First-principles data

BaCdMoWO8 [I-4] was studied in BLYP, where its mean electron mass equals 0.92 electron masses.

Within PBE, PtNiSi2 [P4mm] is found to have an energy of formation of -0.48 eV per atom.

Mo4Se3 [R-3m] was studied in r2SCAN+rVV10, where its density of states within about 0.2 eV of the Fermi level equals 0.585 states/eV per atom.

gamma-silicon nitride (+1.6% biaxial strain in the (110) plane, other dimensions held) was studied in PBEsol, where its mean electron mass equals 0.38 electron masses. When Si3N4 (amorphous) is measured, the electron mass is 0.5 m_e (film, approximate value).

Within PBEsol, Cu2FCl [P4/mmm] (at 4 GPa) is found to have a change in volume of -4.179 %.

GaAlSe3 [Cm] was studied in MACE-MPA-0 (machine-learned potential), where its bulk modulus equals 38 GPa.

Within GFN1-xTB (tight binding), SnGe7 [R3m] (+3% biaxial strain in the (0001) plane, other dimensions held) is found to have a theoretical band gap of 0.00 eV. Experimentally, SnGe7 (alloy, Fd-3m) has a band gap of 0.44 eV (film, 295 K, micro-photoluminescence peak of the direct band-edge emission).

Within PBEsol, trigonal LaSc3B4O12 is found to have a lattice constant a of 9.822 Å, a lattice constant c of 7.921 Å, a density of 3.832 g/cm³, a mean distance to the nearest neighbour of 1.535 Å, a shortest distance from O to its first shell of neighbours of 1.377 Å and a longest distance from O to its first shell of neighbours of 1.384 Å. In experiments on LaSc3B4O12 (phase not stated), the density is 3.8 g/cm³ (single crystal).

Re3Co5 [Pmm2] was studied in PBEsol, where its net moment equals 0.60 μB per atom.

Within PBE+D3(BJ), InGaPSb [P3m1] is found to have a volume of 27.1 Å³ per atom.

Within SCAN, Sc2In2AlN5 [I4mm] is found to have a hole mass (harmonic mean over directions) of 0.644 m_e.

GaAlSb2 [P-4m2] was studied in PBEsol, where its bulk modulus equals 53 GPa.

Within GFN1-xTB (tight binding), 2H-SiGe is found to have a volume of 23.2 Å³ per atom.

Ti5Nb2N7 [C2/m] (+1.5% biaxial strain in the (010) plane) was studied in PBE, where its longest distance from N to its first shell of neighbours equals 2.212 Å and its strain normal to the (010) plane equals -0.991 %.

Sr2LaTaAs4 [C2/m] was studied in MACE-MPA-0 (machine-learned potential), where its energy of formation equals -0.97 eV per atom.

Within PBEsol, TaWCo6 [P-6m2] (-3.6% biaxial strain in the (11-20) plane) (remark: doubtful) is found to have a strain normal to the (11-20) plane of 3.673 %.

Ca2YTaF12 [C222] was studied in LDA (remark: doubtful), where its hole mass (harmonic mean over directions) equals 4.445 m_e.

Within LDA, Cd2Sn2SSe3 [R3m] is found to have an elastic constant C44 of 31.75 GPa.

Mg2CrNO6 [Cmcm] was studied in r²SCAN, where its largest spin moment on one atom equals 2.920 μB.

Within LDA, Al3AsSb2 [I-4m2] is found to have a bulk modulus of 61 GPa.

RuCuAl4 [Cmmm] (-1.5% biaxial strain in the (100) plane) was studied in SevenNet-l3i5 (machine-learned potential), where its energy relative to the unstrained cell equals 4.347 meV/atom and its mean in-plane stress, positive in tension equals -3.409 GPa.

Within r²SCAN, chromium arsenate (CrAsO4) [Cmcm] (remark: not the ground state) is found to have a net moment of 0.50 μB per atom.

Within HSE06@PBE, alpha-germanium telluride is found to have a theoretical band gap of 0.64 eV. Experiment gives it an optical gap of 0.5 eV.

Within PBE, scandium niobate (ScNbO4) [Cmmm] is found to have a volume of 12.1 Å³ per atom.